CuAu3Ag2In4Sn2 (space group Pmm2) | PET-MAD-S 1.6 (machine-learned potential) | Voigt–Reuss–Hill shear modulus 15.95 GPa | Young's modulus (Voigt–Reuss–Hill average) 44.56 GPa | highest Γ-point phonon frequency of the simulation cell 184.4 1/cm | energy relative to the Fmm2 ordering 0.434 meV per atom | Poisson's ratio (Voigt–Reuss–Hill average) 0.397 | longitudinal wave speed c_L in a polycrystal 3.099 km/s
BaKMo6Se6 (space group P-6, #174) | PET-OMAD-S (machine-learned potential) (remark: without LO-TO splitting) | highest phonon wavenumber at q = 0 (without LO–TO splitting) 275 1/cm
1T-tantalum ditelluride (space group P-3m1, #164) | optB88-vdW | theoretical E_g 0.00 eV; vs expt.: TaTe2 (C2/m): band gap 0 eV (metallic, no gap)
MgPd6Re (space group I4mm, #107) | PET-OMat-S (machine-learned potential) (remark: without LO-TO splitting) | highest phonon wavenumber at q = 0 (without LO–TO splitting) 241 1/cm
CdLa2Rh3 (space group R-3m, #166) | DFT (LDA) | D(E) averaged from about 0.2 eV below to about 0.2 eV above E_F 0.586 states/eV per atom
Co4Hf5Mo (space group P4/mmm, #123) | PBEsol+SOC | D(E) averaged from about 0.2 eV below to about 0.2 eV above E_F 0.909 states/eV per atom | largest single-site spin moment (m_max) 0.820 Bohr magnetons | maximum absolute local orbital moment 0.058 Bohr magnetons
GaMn6Pb5Zr (space group P-6m2, #187) | DFT-HSE06 (remark: not the ground state) | D(E) averaged from about 0.4 eV below to about 0.4 eV above E_F 0.378 states/eV per atom | spin polarization near the Fermi level -13.58 % | largest single-site spin moment (m_max) 4.305 Bohr magnetons
Co4Mo3Ni5 (space group P4/mmm, #123) | LAK | theoretical E_g 0.00 eV